hcp Re: calculated and measured properties

C12. Calculations give 265 GPa with revPBE, 299.4 GPa with DFT-PBEsol, 277 GPa with vdW-DF3-opt2, 281 GPa with DFT-HSE06, 291 GPa with DFT-r2SCAN, 234 GPa with BLYP, 291 GPa with r2SCANh, 297 GPa with revTPSS, 271 GPa with DFT-PBE, 254.2 GPa with PET-OMat-S (machine-learned potential), 263 GPa with RPBE, 302 GPa with DFT (LDA), 257 GPa with rVV10 and 223 GPa with vdW-DF2. Measurements give 277 GPa (hexagonal, single crystal, 293 K, ultrasonic) and 275.3 GPa (hexagonal, single crystal, 298 K).

Resistivity at 300 K. Calculations give 15 μΩ cm with DFT-r2SCAN, 12.5 μΩ cm with DFT-PBEsol and 14 μΩ cm with PBEsol + SOC. Measurements give 17.2 μΩ cm (polycrystal, 273 K, handbook value).

Density. Calculations give 21.04 g/cm³ with DFT-r2SCAN, 21.19 g/cm³ with r2SCAN+rVV10, 21.24 g/cm³ with DFT-PBEsol and 20.71 g/cm³ with DFT-PBE. Measurements give 21 g/cm³ (hcp, 293 K), 21.02 g/cm³ (at STP), 21.03 g/cm³ (hcp) and 21.04 g/cm³ (hexagonal close-packed).

Volume. Calculations give 14.54 Å³/atom with revPBE+D3, 14.56 Å³/atom with PET-OMAD-S (machine-learned potential), 14.56 Å³/atom with DFT-PBEsol, 14.7 Å³/atom with DFT-r2SCAN, 14.62 Å³/atom with vdW-DF-cx, 15.06 Å³/atom with revPBE, 14.45 Å³/atom with AM05, 14.56 Å³/atom with PBE0, 14.66 Å³/atom with PBE+D3, 14.34 Å³/atom with DFT (LDA), 14.6 Å³/atom with r2SCAN+rVV10, 14.93 Å³/atom with DFT-PBE, 14.78 Å³/atom with r2SCAN, at 300 K with vibrations and 14.53 Å³/atom with DFT-HSE06. In the lab it is 14.71 Å³/atom (diffraction).

Shear modulus. Calculations give 168.9 GPa with EAM (force field), 194 GPa with revPBE+D3, 174 GPa with B3LYP, 149 GPa with BLYP, 147 GPa with vdW-DF2, 194 GPa with DFT (LDA), 169 GPa with RPBE, 180 GPa with optB86b-vdW, 186.2 GPa with DFT-PBEsol, 193 GPa with DFT-HSE06, 200 GPa with PBE0, 174 GPa with DFT-PBE, 212 GPa with HSE06+D3 and 182 GPa with DFT-r2SCAN. In the lab it is 178 GPa, 180.44 GPa (hcp (A3)), 174 GPa and 181 GPa (polycrystal, 298 K).

Transverse speed of sound. Calculations give 2.93 km/s with vdW-DF3-opt2, 2.485 km/s with PET-OMAD-S (machine-learned potential), 2.88 km/s with revPBE, 2.9 km/s with BEEF-vdW, 2.94 km/s with DFT-r2SCAN, 2.95 km/s with r2SCAN+rVV10, 2.92 km/s with rev-vdW-DF2, 3 km/s with DFT (LDA), 2.619 km/s with PET-OMat-S (machine-learned potential), 2.961 km/s with DFT-PBEsol, 2.9 km/s with DFT-PBE, 3.02 km/s with revPBE+D3, 2.88 km/s with RPBE and 2.834 km/s with EAM (force field). Measurements give 2.89 km/s (polycrystal).